Computed values

With PBEsol, we obtain for SrAl2ZrO6 [P4/mmm, #123] a ΔH_f of -3.03 eV per atom. Calculations on fluorite-type barium chloride with PBE yield a computed min. direct gap of 5.575 eV. With r2SCAN, we obtain for TiMoN [Cmmm] a density of states N(E) averaged over approximately E_F ± 0.2 eV of 0.739 states/eV per atom. Calculations on SiTi [Fm-3m, #225] (-1.5% biaxial strain in the (001) plane) with PBEsol (remark: doubtful: it includes the strain energy of another functional's geometry) yield an E_strain of -3.414 meV atom⁻¹. With r2SCAN, we obtain for VWO5 [I4mm, #107] a calculated density of 4.512 g/cm3, an average nearest-neighbor distance of 1.817 angstrom, a unit-cell edge length a of 5.095 angstrom, a lattice constant c of 8.927 angstrom and a ⟨d_NN⟩ (V site, 5-fold coordination) of 1.822 angstrom. With LDA, we obtain for an ultrathin sheet of Sb2Se2Te (+3% biaxial strain in its plane) an ionisation energy of 5.76 eV. Calculations on an ultrathin sheet of In6Se5S (+1% uniaxial strain along a shortest lattice vector) with r2SCAN yield an in-plane strain perpendicular to the loading direction of -0.294 %. With PBE, we obtain for Sr2TiRuO6 [P4/mmm] (+1.5% shear strain between [100] and [001]) an average nearest-neighbor distance of 2.119 angstrom, a smallest first-neighbour distance of strontium of 2.752 angstrom and a longest Sr–neighbour distance in the first coordination sphere of 2.849 angstrom. With LAK, we obtain for Li2C3 [C2/m] a computed energy band gap of 0.00 eV. With vdW-DF-cx, we obtain for ZnSnO2 [P4mm, #99] (remark: without LO-TO splitting) a maximum zone-center phonon frequency (no LO-TO splitting) of 511 cm⁻¹. Calculations on an ultrathin sheet of MoReSe3S (+1.2% uniaxial strain along a shortest lattice vector) with LDA yield a density of states N(E) averaged over approximately E_F ± 0.2 eV of 0.505 states/eV per atom. With PET-MAD-S 1.6 (machine-learned potential), we obtain for BeNi [Pm-3m] (remark: without LO-TO splitting) a maximum zone-center phonon frequency (no LO-TO splitting) of 496 cm⁻¹. With PBE, we obtain for RhCoAl2 [P4/mmm, #123] a mean atomic volume of 12.6 Å³ per atom. Calculations on Y2ScInN4 [I-4m2, #119] (+3% biaxial strain in the (001) plane) with PBE yield a mean atomic volume of 14.1 Å³ per atom. Calculations on CeAgCuGe2 [I-4m2, #119] (+1% biaxial strain in the (001) plane, other dimensions held) with PET-OMat-S (machine-learned potential) yield an E_strain of 2.085 meV atom⁻¹ and a mean in-plane stress σ_∥ (positive = tensile) of 1.702 GPa. Calculations on pyrite-type palladium diantimonide (-1% uniaxial strain along [110]) with PBEsol yield a mean atomic volume of 22.4 Å³ per atom. When unstrained PdSb2 (Pa-3) is measured, the volume is 22.45 Å³/atom (diffraction). Calculations on inverse spinel magnesium orthostannate [Imma, #74] (+3% shear strain between [010] and [001]) with LAK yield a m_e* of 0.32 mₑ. With r2SCAN, we obtain for HfGe2TiO8 [C2/m, #12] a unit-cell edge length a of 9.152 angstrom, a lattice parameter b of 5.948 angstrom, a lattice constant c of 4.587 angstrom, a calculated density of 6.646 g/cm3, an average nearest-neighbor distance of 1.922 angstrom and a lattice angle β of the conventional cell of 90.94 deg. With PBE+D2, we obtain for CdZn3O4 [P3m1] (+3% uniaxial strain along [0001]) a computed min. direct gap of 0.159 eV. In experiments on CdZn3O4 (alloy, P63mc), the band gap is 2.46 eV (film, near-band-edge luminescence). With LDA, we obtain for HfGe [P-3m1, #164] (remark: without LO-TO splitting) a maximum zone-center phonon frequency (no LO-TO splitting) of 252 cm⁻¹. With PBEsol, we obtain for Ti4AlN3 [P6_3/mmc, #194] (-2% biaxial strain in the (0001) plane) a lattice strain perpendicular to the (0001) planes of 1.164 %. Calculations on cubic perovskite SrNbO3 [Pm-3m] (+2.4% biaxial strain in the (001) plane) with WC (remark: doubtful: the k-mesh, or the interpolation on it, may be too coarse) yield a N(E_F) of 0.262 states/eV per atom. Calculations on In2GaP3 [P3m1, #156] with GFN1-xTB (tight binding) yield a G_VRH of 29.59 GPa, a Young's modulus (Voigt–Reuss–Hill average) of 77.83 GPa, an elastic tensor component C11 of 111.5 GPa, an elastic tensor component C12 of 49.00 GPa, an elastic tensor component C13 of 45.63 GPa and an elastic tensor component C33 of 129.3 GPa. Calculations on Sr2BN2Br [R-3m, #166] (-3% biaxial strain in the (0001) plane) with PET-OMat-S (machine-learned potential) yield a mean atomic volume of 21.4 Å³ per atom. With r2SCAN+D3(BJ), we obtain for W3NbSe3Te5 [Pm, #6] a mean atomic volume of 24.1 Å³ per atom. With PBEsol, we obtain for Ni6GaAl [P4/mmm, #123] (+2% biaxial strain in the (001) plane) a unit-cell edge length a of 3.594 angstrom, a lattice constant c of 6.864 angstrom, a calculated density of 8.409 g/cm3, an average nearest-neighbor distance of 2.484 angstrom, a smallest first-neighbour distance of aluminum of 2.484 angstrom and a longest Al–neighbour distance in the first coordination sphere of 2.541 angstrom. With PBEsol, we obtain for Ge7C [P3m1, #156] (+1.6% biaxial strain in the (0001) plane) (remark: doubtful: the k-mesh, or the interpolation on it, may be too coarse) a density of states N(E) averaged over approximately E_F ± 0.2 eV of 0.113 states/eV per atom. With SevenNet-0 (machine-learned potential), we obtain for ZrTaN2 [P-6m2, #187] an elastic tensor component C11 of 233.8 GPa, an elastic tensor component C12 of 241.2 GPa, an elastic tensor component C13 of 165.6 GPa, an elastic tensor component C33 of 566.7 GPa and an elastic tensor component C44 of 52.55 GPa. With PBEsol, we obtain for Fe3CoPdNi [Cm] (+2.4% uniaxial strain along [001], other dimensions held) a computed energy band gap of 0.00 eV. With PBEsol+D3(BJ), we obtain for In2GaTe2Se [Immm] a density of states N(E) averaged over approximately E_F ± 0.2 eV of 0.369 states/eV per atom. Calculations on FeCoNi [Imm2] (+2% biaxial strain in the (001) plane) with PBE yield a mean atomic volume of 11.5 Å³ per atom. Calculations on WMoO6 [Pmc2_1, #26] with rVV10 yield a minimum optical phonon frequency ω_min at the Γ point (imaginary modes negative) of 42.65 cm⁻¹.